First-principles data

With PET-OMat-S (machine-learned potential), we obtain for Ni₃Sb (P6₃/mmc, #194) a maximum phonon frequency at Γ (simulation cell) of 251.7 cm⁻¹.
With GGA-PBEsol, we obtain for ZnV₂N₄ (Fd-3m, #227) a theoretical bandgap energy of 0.00 eV.
Calculations on Ba3CoN2O (P4/mmm) with PBEsol+SOC yield a total magnetic moment per atom of 0.22 μB per atom.
With r2SCAN meta-GGA, we obtain for Ti₂HfC (P6₃/mmc, #194) (on the lattice of Ti2AlC) an average nearest-neighbor distance of 2.296 angstrom and an average Hf-site bond length (12 nearest neighbors) of 2.975 angstrom.
Experiment gives AgCNS (C2/c) a band gap of 3.4 eV (powder, nanostructure, diffuse reflectance). Calculations on AgCNS (Pnnm, #58) (+0.75% biaxial strain in the (001) plane) with optB86b-vdW yield a theoretical bandgap energy of 2.10 eV.
With r2SCAN+D3(BJ), we obtain for Hf₂ZrS₂Se₄ (P3m1, #156) a ΔEf of -1.67 eV/atom.
With r2SCAN meta-GGA, we obtain for BaTe₃ (C2/m, #12) a V/N of 37.9 A^3/atom.
When Cu2O (phase not stated) is measured, the band gap is 2.0 eV (direct, approximate value). Calculations on Cu₂O (Cmcm, #63) with HSE06 hybrid DFT yield a theoretical bandgap energy of 1.90 eV.
Calculations on Ti₃VCr₂N₆ (C2/m, #12) with HSE06 hybrid DFT yield a total magnetic moment per atom of 0.58 μB per atom.
Calculations on CsKRb2Mg4Bi4 (I4mm) with r2SCAN meta-GGA yield a V/N of 36.3 A^3/atom.
With PET-OMAD-S (machine-learned potential), we obtain for Ru₇Ir (P-6m2, #187) a ΔEf of -0.01 eV/atom.
With r2SCAN meta-GGA, we obtain for WCuNi₂ (I-4m2, #119) (on the lattice of WPtNi2) (remark: without LO-TO splitting) a highest optical phonon frequency at Γ of 213 cm⁻¹.
As measured, InCuS2 (I-42d) has a highest zone-centre phonon of 328 cm⁻¹ (infrared spectroscopy). With SevenNet-0+D3(BJ) (machine-learned potential), we obtain for InCuS₂ (P3m1, #156) (remark: without LO-TO splitting) a highest optical phonon frequency at Γ of 321 cm⁻¹.
With r2SCAN+rVV10, we obtain for CrTi2SiC4 (P3m1) a maximum spin magnetic moment on a single atom of 1.740 Bohr magnetons.
With r2SCAN meta-GGA, we obtain for MoW₂Rh₅ (Amm2, #38) a W–neighbour distance averaged over the 12 closest atoms of 2.725 angstrom.
Calculations on Ga₂Al₃As₅ (I-4m2, #119) with r2SCAN meta-GGA yield a ΔEf of -0.56 eV/atom.
Calculations on ScNiGe (P-62m, #189) with SevenNet-0 (machine-learned potential) yield a bulk modulus B0 of 131 GPa.
With r2SCAN meta-GGA, we obtain for BaRaSe₂ (P4/mmm, #123) (1 + 1 superlattice) a theoretical bandgap energy of 2.47 eV.
Calculations on MnAg₂AuS₄ (I-42m, #121) with r2SCAN+SOC yield a density of electronic states g(E) within roughly 0.4 eV on either side of the Fermi level of 0.414 states/eV per atom, a maximum spin magnetic moment on a single atom of 2.714 Bohr magnetons and a maximum on-site orbital magnetic moment (absolute value) of 0.083 Bohr magnetons.
Measurements on Ag2ZnSiS4 (Pc) find an optical gap of 3.28 eV (at an unstated temperature, by diffuse reflectance spectroscopy). Calculations on kesterite Ag₂ZnSiS₄ with DFT-LDA yield a theoretical bandgap energy of 1.39 eV.
Calculations on Hf2GeTiO8 (Cmm2) (on the lattice of Hf2ZrTiO8) with GGA-PBEsol yield an average ε∞ of 5.503 and a zero-frequency electronic refractive index (directional average) of 2.346.
Calculations on AgSb₃O₆ (P2/m, #10) with HSE06 hybrid DFT yield a ΔEf of -0.89 eV/atom.
Calculations on V5RhZn2 (P-4m2) with GGA-PBEsol (remark: without LO-TO splitting) yield a highest optical phonon frequency at Γ of 300 cm⁻¹.
With r2SCAN meta-GGA, we obtain for LiBiH₆ (P312, #149) a ΔEf of 0.48 eV/atom.
With HSE06 hybrid DFT, we obtain for InAl₃P₄ (Amm2, #38) (at 6 GPa) a theoretical bandgap energy of 1.92 eV.
With r2SCAN+SOC, we obtain for YSc2Al6 (P6/mmm) a ΔEf of -0.51 eV/atom.
With evGW@r2SCAN, we obtain for Al₂STeSe (Cc, #9) a theoretical bandgap energy of 4.06 eV.
With r2SCAN meta-GGA, we obtain for CdZn₃Se₃Te (Cm, #8) a ΔEf of -0.70 eV/atom.
With GGA-PBEsol, we obtain for Hf₃CN₂ (P-62m, #189) a density of electronic states g(E) within roughly 0.2 eV on either side of the Fermi level of 0.680 states/eV per atom, a Voigt–Reuss–Hill shear modulus of 110.4 GPa, an E_Hill of 287.1 GPa, a C11 of 446.1 GPa, a C12 of 145.0 GPa and a C13 of 84.34 GPa.
With HSE03, we obtain for omega-Zr a density of electronic states g(E) within roughly 0.2 eV on either side of the Fermi level of 0.758 states/eV per atom and a Fermi velocity averaged over the Fermi surface of 3.336 10⁵ m/s.
With HSE06 hybrid DFT, we obtain for Nb₃AsN (Pm-3m, #221) a density of electronic states g(E) within roughly 0.2 eV on either side of the Fermi level of 0.304 states/eV per atom.
Calculations on Au₂Cu₃ (I4/mmm, #139) (at 6 GPa) with r2SCAN meta-GGA yield a density of electronic states g(E) within roughly 0.2 eV on either side of the Fermi level of 0.271 states/eV per atom.